(10-11)-oriented InZn<sub>2</sub>Ba<sub>4</sub> surface (space group R-3m), 4.9 Å slab by vdW-DF => calculated band gap 0.00 eV
(110)-oriented IrZrHf<sub>2</sub>N surface (space group Cmcm), 9.3 Å slab by DFT-HSE06 => calculated band gap 0.00 eV
(110)-oriented triclinic WCuO<sub>4</sub> surface, 3.4 Å slab by HISS (remark: not the ground state) => calculated band gap 4.62 eV [lab value: bulk WCuO4 (triclinic, wolframite-related, P-1): band gap = 2.3 eV (300 K, optical absorption)]
(100)-oriented Ni<sub>5</sub>Pd<sub>2</sub>Fe surface (space group I4/mmm), 5.5 Å slab by DFT-HSE06 => calculated band gap 0.00 eV
(101)-oriented Pb<sub>2</sub>AlHf<sub>5</sub> surface (space group I4/mcm), 7.4 Å slab by DFT-HSE06 => calculated band gap 0.00 eV
(11-20)-oriented HfBe<sub>2</sub> surface (space group P6/mmm), 11.3 Å slab by DFT-PBEsol => calculated band gap 0.00 eV
Y₆MnSn₂, slab model of the (10-10) surface, with a thickness of about 14 Å, orientation given in the ordered crystal's own axes by HSE12 => calculated band gap 0.00 eV
Zn<sub>6</sub>Cu<sub>2</sub>Mn (space group C2/m) by HSE12 (remark: not the ground state) => calculated band gap 0.00 eV
Cd3S2Te (space group P63mc) by HISS => calculated band gap 1.16 eV
Y4Ni2Ru2Ga (space group Cm) by HSEsol => calculated band gap 0.00 eV
BiHfMg, slab model of the (100) surface, t<sub>film</sub> ≈ 11 Å, surface ∥ parent {110}_tet, Hg replacing the outermost Mg by DFT-HSE06 => calculated band gap 0.00 eV
(101)-oriented rutile-type CaCl<sub>2</sub> surface, 13.9 Å slab by r²SCAN+D3(BJ) => calculated band gap 5.78 eV [lab value: bulk CaCl2 (Pnnm): band gap = 10.5 eV (single crystal, XPS and quantum yield)]
(311)-oriented 3C-Ag surface, 12.2 Å slab by PBEsol+D3(BJ) => calculated band gap 0.00 eV [lab value: bulk Ag (Fm-3m): band gap = 0 eV (a metal, no gap)]
(100)-oriented CoZrGe surface (space group Pnma), 13.0 Å slab by DFT-HSE06 => calculated band gap 0.00 eV
Pd3Ag4 (space group Immm), (010) surface, 9.9 Å film by DFT-r2SCAN => calculated band gap 0.00 eV
Y4Au5In (space group P4/mmm), (110) surface, 7.5 Å film by DFT-HSE06 => calculated band gap 0.00 eV
Cu3Au-type Ir<sub>3</sub>Ta by DFT-HSE06 => calculated band gap 0.00 eV
(11-20)-oriented TcCs<sub>2</sub>F<sub>6</sub> surface (space group P-3m1), 6.2 Å slab by DFT-r2SCAN => calculated band gap 0.00 eV
(010)-oriented orthorhombic VBiO<sub>4</sub> surface, 17.8 Å slab by DFT-HSE06 => calculated band gap 3.98 eV
Cr<sub>3</sub>Hf<sub>3</sub>As<sub>2</sub>P (space group P-6) by DFT-HSE06 => calculated band gap 0.00 eV
(001)-oriented Zn<sub>2</sub>Pt<sub>2</sub>Ti surface (space group C2/m), 13.3 Å slab by vdW-DF-C09 => calculated band gap 0.00 eV
NaCsTe (space group P4/nmm) by DFT-HSE06 => calculated band gap 2.81 eV
V<sub>2</sub>OF<sub>4</sub> (space group C2/c) by HISS => calculated band gap 3.99 eV
Mg2TaN3 (space group C2/c) by DFT-HSE06 => calculated band gap 2.69 eV